Simulation summary

Task: estimate the PBEsol, harmonic result for Nb1 Sb1 Sc1 (I4/mmm).
Answer: lowest Γ-point optical phonon frequency (PBEsol, negative if imaginary) 97 cm-1, highest Γ-point phonon frequency without LO-TO splitting (PBEsol) 254 cm-1, min ω$_{ph}$(q) over cell-doubling q (PBEsol, < 0 if imaginary) -43 cm-1, PBEsol frequency of the most unstable phonon mode (negative, or 0 if no mode is unstable) -43 cm-1 and upper edge of the PBEsol phonon spectrum 254 cm-1

Task: estimate the r2SCAN result for O8 Ru2 Sr1 (R$\bar{3}$).
Answer: width of the transparency window above the lowest plasmon 2.01 eV, width of the hyperbolic energy window 0.00 eV, CIELAB chroma 11, color coordinate L* 51, a* (redness/greenness) 3 and b* -11

As measured, BiB3O6 (C2) has a refractive index of 1.7585 (single crystal, least principal value).
Task: estimate the r2SCAN with independent particles and HSE06's gap, at long wavelengths result for α-BiB3O6 (C2).
Answer: Δn(ω→0) in the IPA 0.112 and static refractive index in the independent-particle approximation 1.77

Task: estimate the Meep, on r2SCAN result for Au9 La1 Zn3 (C2/m).
Answer: ER of the wire-grid polarizer (WGP) at 365 nm 20.7 dB and pass-axis transmittance of the wire grid at 365 nm 64 %

Q: What does r2SCAN give for ThCo2Al10 (Cmcm)?
A: The net spin moment is 0.00 μB per atom.

Q: What does r2SCAN give for Fe1 O6 Sb1 Zr1 (P2$_1$/c)?
A: The maximum local magnetic moment is 3.83 μ_B, the saturation magnetisation μ_0M_s is 0.00 T and the ferromagnetic stabilization energy relative to the lowest competing magnetic order is -71 meV per magnetic atom.

Task: estimate the r2SCAN result for the (101) surface of Sc2CoIn8 (P4/mmm) (no spin).
Answer: electron work function 4.01 eV

Task: estimate the r2SCAN result for Ca1 Pt1 (Pm$\bar{3}$m).
Answer: calculated density 9.41 g cm⁻³, cohesive energy 4.80 eV per atom and DOS at E$_F$ 0.239 per eV per atom

Task: estimate the an optimally tuned hybrid (PBE-based, with a spin-orbit correction) result for Ba1 Cu2 Se4 Sn1 (P3$_1$21).
Answer: computed difference between the minimum direct gap and the fundamental gap with the optimally tuned hybrid functional 0.00 eV

Q: What does a model fitted to full electron-phonon transport (PBEsol, on bands fitted to HSE06's, with spin-orbit coupling) give for Cu1 Ga1 Te4 Zn2 (I$\bar{4}$2m) (remark: not converged)?
A: The n-type PF_max (averaged over directions, model fitted to full electron-phonon matrix elements) is 13 μW/(cm K²).

Task: estimate the r2SCAN+rVV10 result for Cu1 K1 Se1 (P6$_3$/mmc).
Answer: lattice thermal conductivity along the most conductive direction at 300 K (BTE, r2SCAN) 4.05 W/m-K

Q: What does r2SCAN give for the (011) surface of La2ZnPdO6 (P21/c) (remark: may be polar)?
A: The surface energy per unit area is 1.76 J/m2.

Task: estimate the r2SCAN result for Ir2 Mg3 Y4 (P2/m).
Answer: net spin moment 0.00 μB per atom

Q: What does r2SCAN give for Ag5 B3 (I4/mcm)?
A: The elastic shear modulus is 26 GPa and the Young's modulus of elasticity is 72 GPa.

Task: estimate the PBEsol result for the (001) surface of Ba3Lu2O6 (I4/mmm).
Answer: VBM depth below vacuum 4.18 eV

Q: What does r2SCAN give for As7 Dy2 Ni12 (P$\bar{6}$)?
A: The cell volume per atom is 13.5 Å³ per atom.

In experiments on Cu2 Sb1 (P4/nmm), the Young's modulus is 101 GPa (intermetallic grain in 70Bi-20Sb-10Cu solder, nanoindentation).
Q: What does PBEsol give for Cu2 Sb1 (P4/nmm)?
A: The elastic shear modulus is 41 GPa and the Young's modulus of elasticity is 108 GPa.

Task: estimate the r2SCAN result for O5 Te1 Zn2 (P2$_1$).
Answer: cell volume per atom 11.5 Å³ per atom

Task: estimate the r2SCAN result for N3 Nb1 Sc2 (P$\bar{3}$m1).
Answer: elastic shear modulus 174 GPa and Young's modulus of elasticity 423 GPa

Q: What does r2SCAN, harmonic give for NiPdSi2 (Pmc21)?
A: The highest phonon frequency calculated with r2SCAN is 409 cm-1, the softest cell-doubling zone-boundary phonon in r2SCAN (imaginary frequencies given as negative) is 81 cm-1, the upper-to-lower edge frequency ratio of the lowest phonon band gap (r2SCAN, 1 if no gap) is 1.06 and the harmonic ρc_v(298 K) from r2SCAN is 2.767 MJ/(m³·K).

Task: estimate the r2SCAN result for Al5 Cd1 O8 (F$\bar{4}$3m).
Answer: computed bandgap 0.00 eV

Task: estimate the r2SCAN result for Al2 S6 Zn3 (R3).
Answer: cell volume per atom 20.7 Å³ per atom

Q: What does r2SCAN give for Al2 Hf5 N3 (R$\bar{3}$m)?
A: The E$_{form}$ is -1.34 eV per atom.

Task: estimate the vdW-DF2 result for C$_6$H$_2$F$_4$ (P2$_1$/c).
Answer: net spin moment 0.00 μB per atom

Q: What does r2SCAN give for As1 Bi1 Ca2 O6 (Cmc2$_1$)?
A: The calculated density is 5.20 g cm⁻³, the decomposition energy (negative if stable) is -28 meV atom⁻¹ and the cohesive energy is 4.94 eV per atom.

In experiments on S1 Ti1 (P63/mmc), the volume is 15.18 Å³/atom (diffraction).
Task: estimate the LDA result for S1 Ti1 (P6$_3$/mmc).
Answer: cell volume per atom 13.9 Å³ per atom

Task: estimate the r2SCAN+U+rVV10 result for B2 Ca1 O6 Ti1 (R$\bar{3}$).
Answer: elastic shear modulus 67 GPa and Young's modulus of elasticity 174 GPa

Task: estimate the Boltzmann equation in r2SCAN+U result for Cu5 Mg1 O8 (I$\bar{4}$m2) (remark: without scattering by spins).
Answer: ratio of κ$_{ph}$ along the most conductive direction to that along the least conductive (300 K, Boltzmann equation, r²SCAN+U) 1.19, lattice thermal conductivity along the least conductive direction at 300 K (BTE, r2SCAN+U) 12.15 W/m-K and average κ$_{lat}$ (r2SCAN+U, 300 K) 13.67 W/m-K

Q: What does r2SCAN give for Ag1 Cd2 Se4 Tl1 (Cm)?
A: The incompressibility is 46 GPa.

Q: What does r2SCAN give for the (013) surface of Co3Al2B2 (P2/m)?
A: The surface energy per unit area is 1.90 J/m2.

Q: What does r2SCAN give for Ho3 N1 Tl1 (Pm$\bar{3}$m)?
A: The calculated density is 11.01 g cm⁻³, the decomposition energy (negative if stable) is -81 meV atom⁻¹ and the DOS at E$_F$ is 0.36 per eV per atom.

Task: estimate the r2SCAN result for C1 Mo1 Nb1 (Fdd2).
Answer: incompressibility 273 GPa